cubic TiNH in F-43m, No. 216 / r2SCAN+rVV10 / net magnetization 0.0 Bohr magnetons per atom
zinc-doped GaP containing 50 mol% InP, with a dopant concentration of 10^19.3 cm⁻³, after growth in 10^−1 bar of hydrogen at 1000 °C and anion share 0.6 followed by annealing at 475 °C / VASP (PBEsol with hybrid band edges) / log10 hole carrier concentration (cm-3) 19.14 / acceptor level E<sub>A</sub> 0.0396 eV / chemical potential excess over saturation -0.0561 eV
WSe<sub>2</sub>:Nb (N_Nb = 10^20.64 cm⁻³, T<sub>growth</sub> = 1100 °C, anion share = 0.7) / HSE06 defect energies with mass action (remark: an upper limit) / compensating charge density (log10 of the value in cm⁻³) 12
Pb4SF6 in P-43m / r²SCAN / volume per atom 20 Å3/atom
cubic Ca<sub>26</sub>MgO<sub>27</sub> in Fm-3m, No. 225, temperature: 300, doping: 20 / r²SCAN / electron conductivity effective mass m*<sub>c</sub> (n = 10²⁰ cm⁻³, T = 300 K) 0.59 m_e / n-type Fermi surface complexity factor N<sub>v</sub>*K* at 10²⁰ cm⁻³ and 300 K 3.5 / n-type PF_max (300 K, τ = 10 fs) 11.9 μW/(cm K²) / (S²σ)_max for electron doping along the highest-PF axis (CRTA, τ = 10 fs, T = 300 K) 11.9 μW/(cm K²) / n-type PF_best/PF_worst at 300 K and the optimal doping for the best axis 1.0 / hole conductivity effective mass m*<sub>c</sub> (p = 10²⁰ cm⁻³, T = 300 K) 1.43 m_e
OV⁰ in 3C-SiC with cap Ge+Ge and back C at (−2, −2, −2)% strain / r2SCAN with broken-symmetry determinants / E<sub>singlet</sub> − E<sub>triplet</sub> 0.11 eV
TaB in Cmcm, (010) surface / PBE / work function 4.2 eV [experiment: TaB (Cmcm): work function = 2.89 eV]
monoclinic Ba<sub>5</sub>Nb<sub>2</sub>O<sub>10</sub> in C2, No. 5 / r²SCAN / E<sub>f</sub> -3.1 eV/atom
monoclinic AcCuC in C2/m, No. 12, (11-2) facet / r²SCAN / work function 2.6 eV
H<sub>2</sub>N–Si–O–Si(NH)–F dimer under −1.7% strain / VASP (PBE, half hole) / Si 2p CLS (left atom) 1.54 eV / Si 2p XPS shift of the right-hand atom 2.17 eV
orthorhombic MoB, (010) facet / r2SCAN+rVV10 / surface energy per unit area 3.1 J m-2
trigonal LaH<sub>2</sub> in P3m1, No. 156 / r2SCAN+rVV10 / E<sub>f</sub> -0.7 eV/atom [experiment: LaH2 (Fm-3m): formation enthalpy = -208 kJ/mol (roughly)]
LuHfCo2 in Fm-3m, (110) surface / r²SCAN / surface energy per unit area 1.9 J m-2
DyNiPt3Al5 in P3m1 / a learned potential / relative energy of the lowest competing CSP structure (this crystal = 0, both MLIP-relaxed) -61 meV per atom
spinel MgAl<sub>2</sub>S<sub>4</sub> / r²SCAN / volume per atom 19 Å3/atom [experiment: MgAl2S4 (Pnma): volume = 19.10 Å³/atom (diffraction)]
CH2O2 in Pna21 / DD-r2SCANH / DD-r2SCANH minimum direct gap minus fundamental gap 0.13 eV
hexagonal NaLiSe in P6<sub>3</sub>/mmc, No. 194 / PBE / density 2.93 g/cm^3 / energy above the convex hull of competing phases 49 meV per atom / cohesive energy 2.90 eV/atom
orthorhombic K<sub>2</sub>NaAlP<sub>2</sub> in Ibam, No. 72 / r²SCAN / E<sub>f</sub> -0.7 eV/atom
orthorhombic Mg<sub>4</sub>AsCl<sub>5</sub> in Cmmm, No. 65 / HSE06 / calculated energy band gap 3.3 eV
monoclinic ordered K<sub>0.875</sub>Li<sub>0.125</sub>ScCl<sub>2</sub>F<sub>2</sub> in C2, No. 5 / r²SCAN / bulk modulus B 23 GPa
tetragonal Bi<sub>2</sub>ZrO<sub>4</sub>Cl<sub>2</sub> in I4/mmm, No. 139 / optB86b-vdW / net magnetization 0.0 Bohr magnetons per atom
face-centered cubic Pt, spin polarization neglected / r2SCAN+rVV10 / volume per atom 15 Å3/atom [experiment: Pt (Fm-3m): volume = 15.08 Å³/atom (diffraction)]
orthorhombic Zr<sub>11</sub>Ni<sub>8</sub> in Immm, No. 71 / r²SCAN / net magnetization 0.0 Bohr magnetons per atom
monoclinic ordered NiSb<sub>0.5</sub>AsP<sub>0.5</sub> in Pm, No. 6 / r²SCAN / volume per atom 17 Å3/atom